Simulation summary

SnSe2, neutral Sn vacancy in a sheet, under +1.5% of biaxial strain in its plane, 36-atom cell; DFT (PBEsol); calculated widest gap near the Fermi level 0.363 eV; calculated gap between filled and empty levels 0.363 eV
rutile-type silicon(IV) oxide, B at the Si position, sublattice concentration 1/8; PBEsol+D3; calculated widest gap near the Fermi level 4.909 eV; calculated gap between filled and empty levels 0.000 eV; vs measured: undoped SiO2 (P42/mnm): optical gap 8.75 eV (single crystal, 290 K, optical absorption threshold)
hexagonal Ge3 N8 Si3 (P-6), S at the N position (next to 3 Si), sublattice concentration 1/16; DFT (PBEsol); calculated widest gap near the Fermi level 2.412 eV; calculated gap between filled and empty levels 0.000 eV
tetragonal Hf1 O6 Pb2 Ti1 (P4mm); optB88-vdW; calculated widest gap near the Fermi level 2.496 eV; calculated gap between filled and empty levels 2.496 eV